Simulation summary

Q: What does MACE-MPA-0 (machine-learned potential) give for trigonal AlBi3In2 [P3m1, No. 156]?
A: The volume is 37.3 Å³/atom.

Q: What does GGA-PBEsol give for hexagonal GaInO6Sc2 [P-6m2, No. 187]?
A: The volume is 11.9 Å³/atom.

Task: estimate the PET-OMat-S (machine-learned potential) result for tetragonal ordered Zr0.5Ti0.5Se2 [I-4m2, No. 119] (+1.5% biaxial strain parallel to (001)).
Answer: volume 25.9 Å³/atom
When unstrained Zr0.5Ti0.5Se2 (P2/m) is measured, the volume is 23.13 Å³/atom (diffraction).

Task: estimate the GGA-PBEsol result for rhombohedral Co2NiRu2Si10 [R3m, No. 160] (+2% biaxial strain parallel to (0001)).
Answer: volume 13.8 Å³/atom

Task: estimate the GGA-PBEsol result for trigonal ordered Ga0.5Al0.5P [P3m1, No. 156].
Answer: volume 20.3 Å³/atom

Task: estimate the GGA-PBEsol result for tetragonal NbP (niobium phosphide) [I41md, No. 109] (+0.5% biaxial strain parallel to (001)).
Answer: volume 15.6 Å³/atom

Q: What does Tersoff (force field) give for orthorhombic ordered Ge0.8Si0.2 [Imma, No. 74] (-3% biaxial strain parallel to (010))?
A: The volume is 21.1 Å³/atom.

Q: What does LDA give for cubic AuLi3 [Fm-3m, No. 225]?
A: The volume is 14.2 Å³/atom.
In experiments on it, the volume is 15.64 Å³/atom (diffraction).

Task: estimate the vdW-DF-cx result for orthorhombic Al3CoTaTi [Amm2, No. 38] (+1.5% biaxial strain parallel to (010)).
Answer: volume 15.0 Å³/atom

Q: What does PET-MAD-S 1.6 (machine-learned potential) give for trigonal ordered Si0.5Sn0.5 [P3m1, No. 156]?
A: The volume is 27.1 Å³/atom.

Task: estimate the GGA-PBEsol result for rhombohedral LiNO3 (lithium nitrate) [R-3c, No. 167].
Answer: volume 9.4 Å³/atom

Task: estimate the MACE-MPA-0 (machine-learned potential) result for Zn2PbSn [Pm] (-1% biaxial strain in the (001) plane) (remark: doubtful).
Answer: volume 22.9 Å³/atom

Q: What does SevenNet-l3i5 (machine-learned potential) give for trigonal Pt2S3Tl [P-3m1, No. 164]?
A: The volume is 23.2 Å³/atom.

Q: What does GGA-PBE give for hexagonal Co3P4Rh3Sc [P-6m2, No. 187]?
A: The volume is 12.8 Å³/atom.

Task: estimate the rSCAN result for wurtzite aluminum nitride.
Answer: volume 10.3 Å³/atom
In experiments on it, the volume is 10.43 Å³/atom (diffraction).

Task: estimate the r²SCAN result for monoclinic C2HfSi [Pm, No. 6].
Answer: volume 12.3 Å³/atom

Q: What does MACE-MPA-0 (machine-learned potential) give for orthorhombic AlAs3Ga2InSb [Pmm2, No. 25] (-1.5% biaxial strain parallel to (010))?
A: The volume is 25.8 Å³/atom.

Q: What does MEAM (force field) give for rhombohedral CoFe [R-3m, No. 166]?
A: The volume is 11.6 Å³/atom.
Experimentally, CoFe (Pm-3m) has a volume of 11.66 Å³/atom (diffraction).

Q: What does LDA give for rhombohedral PbSiF6 (lead fluorosilicate) [R-3, No. 148] (-1% biaxial strain parallel to (10-10))?
A: The volume is 12.4 Å³/atom.

Q: What does GGA-PBE give for trigonal B5GaP6 [P31m, No. 157]?
A: The volume is 13.0 Å³/atom.

Task: estimate the GGA-PBE result for Al4PAsSb2 [P3m1].
Answer: volume 26.0 Å³/atom

Task: estimate the PET-OMAD-S (machine-learned potential) result for NiAs-type molybdenum mononitride [P63/mmc, No. 194].
Answer: volume 9.8 Å³/atom
Experiment gives MoN (P63mc) a volume of 10.01 Å³/atom (diffraction).

Task: estimate the MACE-MPA-0 (machine-learned potential) result for trigonal C2HfN4NbTa4 [P3m1, No. 156].
Answer: volume 11.2 Å³/atom

Task: estimate the GGA-PBEsol result for monoclinic HfNbO8W2 [P2/m, No. 10].
Answer: volume 11.6 Å³/atom